Formula	Symmetry	Case	Theory	Remark	Result	measured
GeNb3C3Sn	Pmm2, orthorhombic	(001)-plane biaxial strain: +0.5%	r2SCAN+rVV10	-	density of states within about 0.2 eV of the Fermi level 0.464 states/eV per atom; energy relative to the unstrained cell 0.300 meV/atom; mean in-plane stress, positive in tension 0.637 GPa	-
Ge5C3	I-42m, tetragonal	-	PBEsol	-	computed band gap 0.20 eV	-
MoCu2Al	P4mm	-	HSE03	-	computed band gap 0.00 eV	-
InAl2NAs2	P3m1	+3% biaxial strain in the (0001) plane	PET-OMAD-S (machine-learned potential)	-	volume 21.0 Å³/atom	-
AsAt3	R-3	at 3 GPa	r2SCAN+rVV10	-	volume 35.2 Å³/atom	-
Sr4BrCl7	Pm, monoclinic	-	LDA	-	electron effective mass 0.36 m_e	-
Cd2SiO4	I4/mmm, tetragonal	in the unit cell of Sr2SiO4	r²SCAN	-	lowest optical phonon at the zone centre (negative if imaginary) -45.62 cm⁻¹; mean electronic relative permittivity 4.880; long-wavelength refractive index (mean over directions) 2.209	-
Pt6Zn2N	Fm-3m, cubic	-	PET-OMat-S (machine-learned potential)	-	volume 14.7 Å³/atom	-
ZnIn4P4Se	R3m, rhombohedral	-	RS-DDH+SOC	-	computed band gap 1.16 eV	-
BaCaAgAu2	I-4m2	-	HSE12s	-	density of states within about 0.2 eV of the Fermi level 0.379 states/eV per atom	-
SrGeP2	I-42d, tetragonal	-	SCAN0	-	computed band gap 2.12 eV	-
KAlO2	P-3m1, trigonal	-	LDA	-	volume 10.8 Å³/atom	KAlO2 (Pbca): volume 14.35 Å³/atom (300 K, diffraction)
GeSiO4	C2221, orthorhombic	-	r²SCAN	without LO-TO splitting	highest zone-center phonon 1120 cm-1	-
Ba3As2P4N8O6	P-1	-	PBEsol	-	volume 13.5 Å³/atom	-
Zn3STeSe	Cc, monoclinic	-	Stillinger-Weber (force field)	-	shear modulus (Hill average) 34.17 GPa; Young's modulus (Hill average) 89.82 GPa; highest zone-centre vibration of the computed cell 428.4 cm⁻¹; energy of mixing from Zn3SSe2 and Zn3STe2 in the Cc structure 11.34 meV/atom; Poisson's ratio (Hill average) 0.314; longitudinal speed of sound in a polycrystal 4.988 km/s	-
YTaO4	C2/m, monoclinic	-	PBEsol	-	shear modulus (Hill average) 38.86 GPa; Young's modulus (Hill average) 107.7 GPa; Poisson's ratio (Hill average) 0.386; longitudinal speed of sound in a polycrystal 5.847 km/s; transverse speed of sound in a polycrystal 2.519 km/s	YTaO4 (P2/c): Young's modulus 182 GPa (film, nanoindentation)